Compound; Symmetry; System; Functional; Remark; Result; expt.
Mo3RuIrPt; Amm2; -2.4% uniaxial strain along [001]; PET-OMat-S (machine-learned potential); -; "energy relative to the unstrained cell 6.896 meV/atom; uniaxial stress, positive in tension -6.152 GPa"; -
CoW intermetallic; Pm-3m, #221; -; HSE; not the ground state; net magnetic moment 1.22 μB per atom; -
Hg2MgSTe2; I-4m2, #119; (110) biaxial strain, ε = +1%; HSE; -; calculated band gap 0.90 eV; -
Fe3Au2; P4/mmm; -; rev-vdW-DF2; -; calculated band gap 0.00 eV; -
Sr5N2Se2; C2/m; -; HSE; -; "calculated smallest direct gap 1.701 eV; hole mass (harmonic mean over directions) 1.643 m_e"; -
VPtS3Se; P3m1, #156; magnetic moments reversed on every other (10-10) plane; TM; -; "density of states within about 0.4 eV of the Fermi level 0.420 states/eV per atom; largest spin moment on one atom 1.052 μB"; -
PdCuAuIn intermetallic; Pmmm, #47; -; r²SCAN; -; volume 16.1 Å³ per atom; -
LuTe; P-6m2; -; GGA-PBEsol; -; formation energy -1.15 eV per atom; -
Zr3Au; P4/mmm; -; GGA-PBEsol; -; "density of states within about 0.2 eV of the Fermi level 0.741 states/eV per atom; mean Fermi velocity 3.069 10⁵ m/s"; -
AlGa intermetallic; R-3m, #166; -1.5% biaxial strain parallel to (0001), zero out-of-plane strain; MACE-MPA-0 (machine-learned potential); without LO-TO splitting; highest zone-center phonon frequency 234 cm⁻¹; -
hexagonal diamond (C); -; -; GW (G0W0 from PBE); -; calculated band gap 4.67 eV; C (diamond, Fd-3m): band gap 5.48 eV (298 K)
SrIrNi intermetallic; Imma, #74; uniaxial strain ∥ [100]: +0.8%; r2SCAN-L; -; density of states within about 0.2 eV of the Fermi level 0.750 states/eV per atom; -
V3Cr4 intermetallic; R-3, #148; uniaxial strain ∥ [0001]: +0.5%; GGA-PBEsol; -; "density of states within about 0.4 eV of the Fermi level 0.858 states/eV per atom; energy relative to the unstrained cell 0.140 meV/atom; uniaxial stress, positive in tension 0.772 GPa"; -
Fe4CoAl2 intermetallic; R-3m, #166; -; MACE-MPA-0 (machine-learned potential); -; bulk modulus 151 GPa; -
titanium niobium chromium nitride (Ti2Nb3CrN6); P3m1, #156; fixed Hf2Nb3CrN6 cell; HSE; -; "density of states within about 0.4 eV of the Fermi level 0.331 states/eV per atom; spin polarisation near the Fermi level -2.84 %; largest spin moment on one atom 2.543 μB"; -
C10Br22; P-1, #2; -; r2SCAN+D3(BJ); -; longest distance from C to its first shell of neighbours 1.599 Å; -
barium magnesium tungsten oxide (Ba2MgWO6); I4/mmm, #139; -; GGA-PBEsol; -; volume 13.2 Å³ per atom; Ba2MgWO6 (Fm-3m): volume 13.35 Å³/atom (diffraction)
MoNi5Al4 intermetallic; P4/mmm, #123; -; DFT-LDA; -; density of states within about 0.2 eV of the Fermi level 0.594 states/eV per atom; -
TaNb3As2P2; C2; +4.5% biaxial strain in the (001) plane, other dimensions held; DFT-LDA; -; density of states within about 0.2 eV of the Fermi level 0.208 states/eV per atom; -
magnesium silver zinc telluride (MgAgZn2Te4); Ama2, #40; -; GGA-PBEsol; -; formation energy -0.35 eV per atom; -
GaAl3P3As; P3m1, #156; -; PBEsol+D3; -; formation energy -0.48 eV per atom; -
Y2Ru2O7 pyrochlore; -; uniaxial strain ∥ [001]: -1.5%; GGA-PBEsol; doubtful; "energy relative to the unstrained cell 1.967 meV/atom; uniaxial stress, positive in tension -3.475 GPa"; -
lithium copper fluoride (Li3CuF6); R3, #146; fixed Li3AgF6 cell; r²SCAN; -; "mean distance to the nearest neighbour 1.937 Å; mean distance from the Cu site to its 6 nearest neighbours 1.914 Å"; -
Ga2TeSe; P3m1, #156; -; HSE06+D3; -; bulk modulus 23 GPa; -